First-principles data

1. K2Hg3Sn2S8 (No. 41): r²SCAN+D4 unit-cell edge length a 19.656 Å, lattice constant b 9.982 Å, length of lattice vector c 8.411 Å; vs measured: a = 19.563, b = 9.853, c = 8.467 Å (293 K, diffraction, on the paper's own axes)
2. auricupride (Cu3Au): OFR2 unit-cell edge length a 3.715 Å; vs measured: a = 3.746 Å (polycrystal, X-ray diffraction)
3. Fe2B2O5 (iron(II) pyroborate) (No. 2): DFT-PBE unit-cell edge length a 3.142 Å, lattice constant b 6.536 Å, length of lattice vector c 8.945 Å, α 103.09 degrees, β angle 88.60 degrees, unit-cell parameter γ 94.14 degrees; vs measured: a = 3.231, b = 6.157, c = 9.355 Å (single crystal, single-crystal diffraction, on the paper's own axes)
4. Zr3Al (No. 221): BEEF-vdW unit-cell edge length a 4.384 Å; vs measured: a = 4.37 Å (L1_2)